DFT results

Cd3ZnSe4 (space group P-43m, cubic), (100) facet / r²SCAN / surface energy 0.5 J/m²
Tb5Zn4Tl (space group P4/mmm, tetragonal), (001) facet / r²SCAN / surface energy 1.2 J/m²
Ag8Cd4Si4TeS15 (space group Cm, monoclinic) / r2SCANh / volume 23 Å³ per atom
Ca3PdN (space group Pnma, orthorhombic), (100) facet / r²SCAN / surface energy 0.8 J/m²
Zr3N2 (space group R-3c) / r²SCAN / volume 14 Å³ per atom
MnCo2Ga4 (space group R-3m), (0001) surface / r²SCAN / surface energy 1.6 J/m²
LiSrAs (space group Pnma, orthorhombic) / an optimally tuned hybrid (PBE-based) / tuned share of exact exchange at short range 31.0 % / spread of the Wannier function that it's tuned on 3.51 Å²
LiNbO3-type ZnSnO3 (space group R3c, rhombohedral) / HSE06 / theoretical least direct gap 3.21 eV / theoretical band gap with spin-orbit coupling 3.20 eV; vs experiment: band gap = 3.4 eV
Y16WMo15O48 (space group P-1), (112) surface / r2SCAN+U / surface energy 1.6 J/m²
Cu2ZnSiSeS3 (space group Cm, monoclinic) / r²SCAN / bulk modulus 84 GPa
Rb2MgO2 (space group Ibam, orthorhombic) / r²SCAN / formation energy -1.8 eV per atom
ZrCuGe2 (space group P4/nmm, tetragonal), (111) facet / r²SCAN / work function 4.4 eV
NaMoN2 (space group Pbca, orthorhombic) / r²SCAN (remark: the magnetic order is undecided) / magnetic moment 0.0 μB per atom
CaCdO2 (space group Pnma, orthorhombic) / r²SCAN / volume 14 Å³ per atom
Ga8BiAs7 (space group F-43m, cubic) / r2SCAN+rVV10 / formation energy -0.3 eV per atom
Ca5UN5 (space group C2/m), (101) surface / r2SCAN+rVV10 / surface energy 1.0 J/m²
CaIrP (space group I41md, tetragonal) / r²SCAN / volume 19 Å³ per atom
Zr2InN (space group P63/mmc), (10-11) surface / LDA / surface energy 1.9 J/m²
Cs3PrO3 (space group C2/m, monoclinic) / the Hubbard-I limit (on PBEsol, with multiplets scaled to measurement) / f ion's valence in the Hubbard-I limit 3 / energy to bring an electron from the filled bands into the f shell, in the Hubbard-I limit 5.2 eV
BaYAgSe3 (space group Cmcm, orthorhombic) / DD-RSH-CAM with spin-orbit coupling / theoretical excess of the least direct gap over the band gap by DD-RSH-CAM 0.34 eV
Sc4N (space group C2/c, monoclinic), (021) facet / r²SCAN / work function 3.3 eV
LaNiIr (space group Imma, orthorhombic) / r²SCAN / bulk modulus 148 GPa
PtGaO4 (space group I41md) / r²SCAN / largest atomic moment 0.30 μB / magnetisation 0.19 T / lead of parallel spins over the best other order 17 meV per magnetic atom
Na2ZnPtO4 (space group P2/m, monoclinic) / HSE06 / magnetic moment 0.0 μB per atom
Ba4Ta2O9 (space group P63/m, hexagonal) / HSE06 / theoretical least direct gap 5.64 eV
HfTi7Sn16O32 (space group I222, orthorhombic) / r²SCAN / shear modulus 18 GPa / Young's modulus 49 GPa
ZnPbBiSb (space group R3m), (01-12) surface / r2SCAN+rVV10 / surface energy 0.5 J/m²
RbCdAuS2 (space group Pcca) / HISS / theoretical band gap by HISS 3.34 eV / theoretical excess of the least direct gap over the band gap by HISS 0.40 eV; vs experiment: RbCdAuS2 (orthorhombic): band gap = 2.81 eV
Ca3HoPd4 (space group P4/mmm), neutral Ca vacancy, Ca-rich / r²SCAN / formation energy 2.2 eV
Ba3Sn5 (space group Cmcm, orthorhombic), (100) facet / PBEsol / surface energy 0.6 J/m²
Y2ZnSe (space group Cmcm) / r²SCAN / shear modulus 43 GPa / Young's modulus 108 GPa
Ag2HgGeTe2Se2 (space group C2, monoclinic) / HSE06+D3 / theoretical band gap 0.7 eV